DFT results

SrCaAsCl (Pmmm) by PBEsol+D3(BJ) → mean atomic volume 26.3 A^3/atom
B2 AuZn (Pm-3m) by DFT-PBEsol → mean density of states in a window of roughly ±0.2 eV centred on EF 0.232 states/eV per atom, ⟨vF⟩ 14.83 10⁵ m/s, melting point 823.2 K [measured: melting point 744 °C]
titanium disilicide (Fm-3m) by DFT-PBE → mean atomic volume 17.5 A^3/atom [measured: TiSi2 (Fddd): volume 14.14 Å³/atom (diffraction)]
Na3As-type sodium antimonide, (0001) biaxial strain, ε∥ = +1.6%, ε⊥ = 0 by WC → calculated VBM–CBM gap 0.39 eV [measured: Na3Sb (hexagonal, Na3As type, P63/mmc): band gap 1.1 eV (n-type)]
CoNiSi4 (R-3m), -0.75% [0001] uniaxial strain by DFT-PBE → mean density of states in a window of roughly ±0.2 eV centred on EF 0.178 states/eV per atom
TiSn2S6, two-dimensional crystal by DFT-HSE06 → calculated minimum direct band gap 1.803 eV
Nb3TaO8 (C222), +2% isotropic strain within the (100) plane by DFT-r2SCAN → mean atomic volume 12.3 A^3/atom
Nb6AsP5 (Imm2), +2.4% [010] uniaxial strain by DFT-PBE → mean density of states in a window of roughly ±0.4 eV centred on EF 0.278 states/eV per atom